First-principles data

r²SCAN+U predicts that crednerite (CuMnO2) has a V/N of 11.6 Å³ per atom. In experiments on it, the volume is 11.38 Å³/atom (diffraction).